Calculated properties

Calculations on rocksalt ZrC with r2SCAN meta-GGA (remark: without LO-TO splitting) yield an ω_max(Γ) of 406 cm-1. As measured, it has a zone-centre TO phonon of 13 THz (zone-centre optical mode, TO and LO not distinguished).

Calculations on Hf1 Pt1 S4 (P2/m) (-1.5% [100] uniaxial strain) with HSE06@PBE yield a calculated energy gap of 1.23 eV.

Calculations on ordered Zr0.25Ti0.75O2 (P2) (external pressure of 5 GPa) with DFT (PBEsol) yield a calculated minimum direct energy gap of 2.882 eV.

Calculations on Ca1 Co1 Ni1 Sb2 (I-4m2) with DFT (PBEsol) yield a calculated energy gap of 0.00 eV.

Calculations on Ge2 Ta1 (I4/mmm) with PET-OMAD-S (machine-learned potential) yield a mean atomic volume of 15.9 Å3/atom. When Ge2 Ta1 (P6222) is measured, the volume is 15.79 Å³/atom (diffraction).

Calculations on As2 Zn3 (Pn-3m) with DFT (PBEsol) yield a mean atomic volume of 19.9 Å3/atom. As measured, it has a volume of 19.61 Å³/atom (diffraction).

Calculations on δ-ZrH2 (Fm-3m) with CHGNet 0.3.0 (machine-learned potential) yield a lowest zone-center optical phonon frequency (negative if imaginary) of 810.2 cm-1.

With HSE06 hybrid DFT, we obtain for Ge1 Hf1 O6 Si1 (P2) a calculated minimum direct energy gap of 6.329 eV.